Simulation summary

MgHgZn2Se4 (I-42m); r²SCAN+rVV10; density: 5.62 g/cm3; energy above the convex hull of competing phases: 29 meV atom⁻¹; cohesion energy: 2.91 eV atom⁻¹
Ti3Ru4Si (titanium ruthenium silicide) (No. 123); DFT-r2SCAN; volume per atom: 13.8 Å^3/atom
Cs2S2O6 (No. 186); G0W0@r²SCAN, before the exciton; calculated G₀W₀ quasiparticle gap (excitonic effects neglected): 8.69 eV
Y2GaS (yttrium gallium sulfide) (No. 63); r²SCAN+rVV10; density: 5.21 g/cm3; energy above the convex hull of competing phases: 3 meV atom⁻¹; cohesion energy: 5.26 eV atom⁻¹; DOS(E_F): 0.38 per eV per atom
AgCdInSe3 (Cm); DFT-HSE06; calculated min. direct gap: 0.74 eV
Sr2OsTaO6 (strontium osmium tantalum oxide) (No. 12); DFT-r2SCAN; magnetic moment per atom: 0.10 μB per atom
BiCrO3 (bismuth chromium oxide) (No. 15); DFT-r2SCAN; ΔH_f: -1.84 eV atom⁻¹
wurtzite MgSe (P63mc); AMSET without the carriers' screening of phonons (r²SCAN's bands fitted to HSE06's, with spin-orbit coupling); fraction of electron scattering due to polar phonons in the pure crystal at 600 K: 94 %; thermoelectric power factor (PF) anisotropy ratio, best/worst axis, with electron doping optimised for the best axis (AMSET, T = 600 K): 1.1; AMSET-calculated best-axis power factor (PF) at 600 K, maximized over electron concentration: 3.1 μW/(cm K²); AMSET n-type conductivity at 600 K for n = 10¹⁹ cm⁻³: 72 S/cm; μ_e (n = 10¹⁹ cm⁻³, 600 K, AMSET): 45 cm²/(V s)
K2BeF4 (potassium beryllium fluoride) (No. 62); DFT-r2SCAN; calculated bandgap energy: 8.12 eV
AcHg2O (actinium mercury oxide) (No. 11); DFT-r2SCAN; density: 10.76 g/cm3; energy above the convex hull of competing phases: -63 meV atom⁻¹; cohesion energy: 3.58 eV atom⁻¹; DOS(E_F): 0.26 per eV per atom
CoBe2 intermetallic (No. 63); DFT-r2SCAN; magnetic moment per atom: 0.00 μB per atom
Sc2OsIr (Fm-3m), (110) surface; DFT-r2SCAN; workfunction: 4.21 eV
Fe4Ti2O9 (iron titanium oxide) (No. 1); r²SCAN+U; magnetic moment per atom: 0.00 μB per atom
CaZnTeS (No. 160); DD-RSH-CAM with spin-orbit coupling; calculated E_g^dir − E_g (DD-RSH-CAM): 0.02 eV
Rb2AuI4 (P4/mmm); DFT-r2SCAN; modulus of elasticity in shear: 5 GPa; elastic modulus: 13 GPa
GdNi3 intermetallic (No. 166); r²SCAN, at 300 K with vibrations; V(300 K) from r2SCAN with phonon contributions: 14.43 Å^3/atom [experimental value: volume = 14.70 Å³/atom (diffraction)]
Ho3SnTe2 (holmium tin telluride) (No. 12); r²SCAN, from the optical spectrum; plasma frequency of the Drude term: 3.86 eV
Y2C3 (I-43d); G0W0@r²SCAN; G0W0 quasiparticle lifetime of electrons 2 eV above the Fermi level: 3.7 fs; G0W0 electron inelastic scattering length at 2 eV: 1.7 nm; G0W0 electron inelastic scattering length at 5 eV: 0.3 nm
MgZn4Te5 (magnesium zinc telluride) (No. 156); DFT-r2SCAN; incompressibility: 46 GPa
Y6OsO12 (yttrium osmium oxide) (No. 148); DFT-r2SCAN; calculated min. direct gap: 0.27 eV
CuPt-ordered GaAlAs2 (R3m); DFT-r2SCAN; calculated bandgap energy: 1.31 eV
SmThN2 (R-3m); anisotropic Eliashberg theory in r²SCAN; Tc within anisotropic Migdal-Eliashberg theory at the r2SCAN level: 1.0 K
Ti4ZnGa5 intermetallic (No. 83), spin-orbit: if heavy; linear response in r²SCAN; electron-phonon interaction constant λ: 0.26
Hg5Ga2S8 (mercury gallium sulfide) (No. 119); r²SCAN+rVV10; incompressibility: 51 GPa